* LaTeSe2O [P4/nmm]: MACE-MPA-0 (machine-learned potential) elastic constant C44 16.71 GPa, Poisson's ratio from the Hill-averaged bulk and shear moduli 0.324, polycrystalline P-wave velocity 3.972 km/s, polycrystalline transverse sound velocity 2.027 km/s, Debye temperature (elastic) 234.2 K
* AlCu2Nb [P4/mmm]: r²SCAN elastic constant C44 123.2 GPa, Poisson's ratio from the Hill-averaged bulk and shear moduli 0.319, polycrystalline P-wave velocity 5.763 km/s, polycrystalline transverse sound velocity 2.973 km/s, Debye temperature (elastic) 413.1 K
* Mg3Co2Y [P6/mmm]: MACE-MPA-0 (machine-learned potential) elastic constant C44 46.89 GPa, Poisson's ratio from the Hill-averaged bulk and shear moduli 0.261, polycrystalline P-wave velocity 4.991 km/s, polycrystalline transverse sound velocity 2.839 km/s, Debye temperature (elastic) 353.1 K
* MgPd5Al2 [I4/mmm]: PET-MAD-S 1.6 (machine-learned potential) elastic constant C44 72.96 GPa, Poisson's ratio from the Hill-averaged bulk and shear moduli 0.311, polycrystalline P-wave velocity 4.769 km/s, polycrystalline transverse sound velocity 2.497 km/s, Debye temperature (elastic) 338.8 K
* In4AlP3Bi2 [I-4m2]: r²SCAN elastic constant C44 33.99 GPa, Poisson's ratio from the Hill-averaged bulk and shear moduli 0.288, polycrystalline P-wave velocity 3.966 km/s, polycrystalline transverse sound velocity 2.164 km/s, Debye temperature (elastic) 233.3 K
* Sn3Y [I4/mmm]: MACE-MPA-0 (machine-learned potential) elastic constant C44 27.12 GPa, Poisson's ratio from the Hill-averaged bulk and shear moduli 0.330, polycrystalline P-wave velocity 3.407 km/s, polycrystalline transverse sound velocity 1.716 km/s, Debye temperature (elastic) 191.1 K; vs lab value: Sn3Y (Pm-3m): Debye temperature = 210 K (calorimetric)
* In3CuAs2Se2 [P-4m2]: SG4 elastic constant C44 30.17 GPa, Poisson's ratio from the Hill-averaged bulk and shear moduli 0.332, polycrystalline P-wave velocity 3.958 km/s, polycrystalline transverse sound velocity 1.987 km/s, Debye temperature (elastic) 223.7 K
* NaSbTe2 [R3m]: PET-OMat-S (machine-learned potential) elastic constant C44 7.13 GPa, Poisson's ratio from the Hill-averaged bulk and shear moduli 0.327, polycrystalline P-wave velocity 2.995 km/s, polycrystalline transverse sound velocity 1.519 km/s, Debye temperature (elastic) 158.2 K
* Co5Si [P-62m]: PET-OMat-S (machine-learned potential) elastic constant C44 75.19 GPa, Poisson's ratio from the Hill-averaged bulk and shear moduli 0.300, polycrystalline P-wave velocity 6.037 km/s, polycrystalline transverse sound velocity 3.224 km/s, Debye temperature (elastic) 486.0 K
* GaV2C MAX phase: MACE-MPA-0 (machine-learned potential) elastic constant C44 111.4 GPa, Poisson's ratio from the Hill-averaged bulk and shear moduli 0.271, polycrystalline P-wave velocity 6.890 km/s, polycrystalline transverse sound velocity 3.863 km/s, Debye temperature (elastic) 559.7 K
* Al4GaAs2Sb3 [I-4m2]: PET-OMat-S+D3(BJ) (machine-learned potential) elastic constant C44 41.12 GPa, Poisson's ratio from the Hill-averaged bulk and shear moduli 0.273, hardness (Vickers, empirical estimate) 4.787 GPa, polycrystalline P-wave velocity 4.838 km/s, polycrystalline transverse sound velocity 2.704 km/s, Debye temperature (elastic) 300.5 K
* RuScC2 [P4/nmm]: PET-OMat-S (machine-learned potential) elastic constant C44 30.46 GPa, Poisson's ratio from the Hill-averaged bulk and shear moduli 0.361, polycrystalline P-wave velocity 6.857 km/s, polycrystalline transverse sound velocity 3.200 km/s, Debye temperature (elastic) 472.0 K
* MoRu2CrN4 [P-3m1]: SevenNet-0 (machine-learned potential) elastic constant C44 13.55 GPa, Poisson's ratio from the Hill-averaged bulk and shear moduli 0.382
* HfCo2Al5 [I4/mmm]: PET-OMat-S (machine-learned potential) elastic constant C44 95.35 GPa, Poisson's ratio from the Hill-averaged bulk and shear moduli 0.202, polycrystalline P-wave velocity 6.364 km/s, polycrystalline transverse sound velocity 3.889 km/s, Debye temperature (elastic) 525.3 K
* Cd4PbS5 [I4/mmm]: PET-MAD-S 1.6 (machine-learned potential) elastic constant C44 29.98 GPa, Poisson's ratio from the Hill-averaged bulk and shear moduli 0.297, polycrystalline P-wave velocity 4.248 km/s, polycrystalline transverse sound velocity 2.283 km/s, Debye temperature (elastic) 272.8 K
* Pd9InPb2 [P-3m1]: PET-OMat-S (machine-learned potential) elastic constant C44 37.76 GPa, Poisson's ratio from the Hill-averaged bulk and shear moduli 0.349, polycrystalline P-wave velocity 3.937 km/s, polycrystalline transverse sound velocity 1.894 km/s, Debye temperature (elastic) 246.1 K
* VLuN2 [P63/mmc]: r²SCAN elastic constant C44 160.0 GPa, Poisson's ratio from the Hill-averaged bulk and shear moduli 0.221, polycrystalline P-wave velocity 6.920 km/s, polycrystalline transverse sound velocity 4.140 km/s, Debye temperature (elastic) 619.9 K
* Ta2Ba3O3S4 [P63]: CHGNet 0.3.0 (machine-learned potential) elastic constant C44 12.00 GPa, Poisson's ratio from the Hill-averaged bulk and shear moduli 0.406
* GdBaS2 [R-3m]: PET-OMat-S (machine-learned potential) elastic constant C44 48.83 GPa, Poisson's ratio from the Hill-averaged bulk and shear moduli 0.247, polycrystalline P-wave velocity 4.311 km/s, polycrystalline transverse sound velocity 2.499 km/s, Debye temperature (elastic) 275.5 K
* In2K3Br5 [I4/mmm]: PET-OMat-S (machine-learned potential) elastic constant C44 4.43 GPa, Poisson's ratio from the Hill-averaged bulk and shear moduli 0.299, polycrystalline P-wave velocity 2.719 km/s, polycrystalline transverse sound velocity 1.457 km/s, Debye temperature (elastic) 144.6 K
* Ni3Ir2 [I4/mmm]: PET-OMat-S (machine-learned potential) elastic constant C44 159.8 GPa, Poisson's ratio from the Hill-averaged bulk and shear moduli 0.300, polycrystalline P-wave velocity 5.074 km/s, polycrystalline transverse sound velocity 2.710 km/s, Debye temperature (elastic) 389.6 K
* ScCsS2 [P63/mmc]: MACE-MPA-0 (machine-learned potential) elastic constant C44 26.48 GPa, Poisson's ratio from the Hill-averaged bulk and shear moduli 0.247, polycrystalline P-wave velocity 4.700 km/s, polycrystalline transverse sound velocity 2.724 km/s, Debye temperature (elastic) 302.8 K
* CoNiAg [P3m1]: SevenNet-0 (machine-learned potential) elastic constant C44 34.79 GPa, Poisson's ratio from the Hill-averaged bulk and shear moduli 0.354, polycrystalline P-wave velocity 4.581 km/s, polycrystalline transverse sound velocity 2.176 km/s, Debye temperature (elastic) 307.7 K
* PtTa8 [I4/mmm]: SevenNet-0 (machine-learned potential) elastic constant C44 19.48 GPa, Poisson's ratio from the Hill-averaged bulk and shear moduli 0.456, polycrystalline P-wave velocity 3.755 km/s, polycrystalline transverse sound velocity 1.074 km/s, Debye temperature (elastic) 139.4 K